{"formula": "CdCu3O8SiSn", "sg": "R3m", "case": "biaxially strained by -3% in the (0001) plane", "xc": "HSE06", "largest spin moment on one atom [μB]": 0.744}
{"formula": "MnS", "sg": "P63/mmc", "case": "under 10 GPa pressure", "experiment": "MnS (α, Fm-3m) at ambient pressure: ordered moment 5 μB (for Mn, 4.2 K)", "xc": "HSE06", "largest spin moment on one atom [μB]": 3.896}
{"formula": "MnO5Sb2", "sg": "Cmc21", "xc": "r2SCAN", "largest spin moment on one atom [μB]": 4.410}
{"formula": "Se2V", "case": "two-dimensional (2D) nanosheet", "xc": "PBE", "largest spin moment on one atom [μB]": 0.996}
{"formula": "AgPd2Sb4V2", "sg": "I4/mmm", "xc": "PBE", "largest spin moment on one atom [μB]": 2.580}
{"formula": "TaRuO4", "sg": "P21/c", "xc": "PBE", "largest spin moment on one atom [μB]": 0.683}
{"formula": "CoMgO2", "sg": "Cm", "case": "biaxially strained by -1% in the (100) plane", "xc": "PBE", "largest spin moment on one atom [μB]": 2.360, "energy relative to the unstrained cell [meV/atom]": 1.312, "mean in-plane stress, positive in tension [GPa]": -1.617}
{"formula": "O3TiV", "sg": "R3c", "xc": "LAK", "largest spin moment on one atom [μB]": 2.095}
{"formula": "Li2MnO2", "sg": "Immm", "xc": "HSE06", "remark": "not the ground state", "largest spin moment on one atom [μB]": 2.590}
{"formula": "BiMn2SbO6", "sg": "R3", "case": "spins ferromagnetic", "xc": "PBEsol", "largest spin moment on one atom [μB]": 3.673}
{"formula": "C4Gd2Os", "sg": "Ibam", "xc": "PBE+U", "largest spin moment on one atom [μB]": 6.870}
{"formula": "EuGa3Ni2", "sg": "Cmcm", "xc": "PBE+U", "largest spin moment on one atom [μB]": 6.730}
{"formula": "CrLiO2", "sg": "C2/m", "experiment": "CrLiO2 (R-3m): ordered moment 2.68 μB (for Cr, neutron diffraction)", "xc": "HSE06", "largest spin moment on one atom [μB]": 2.818}
{"formula": "Mn3O6Te", "sg": "R-3", "xc": "PBE", "remark": "not the ground state", "largest spin moment on one atom [μB]": 4.461}
{"formula": "Ca2IrMnO6", "sg": "P21/c", "xc": "PBE+U", "largest spin moment on one atom [μB]": 4.110}
{"formula": "CoGeNa2O4", "sg": "Pmn21", "case": "FM ordering", "experiment": "CoGeNa2O4 (phase not stated): ordered moment 3 μB (for Co, 1.2 K)", "xc": "HSE06", "largest spin moment on one atom [μB]": 2.673}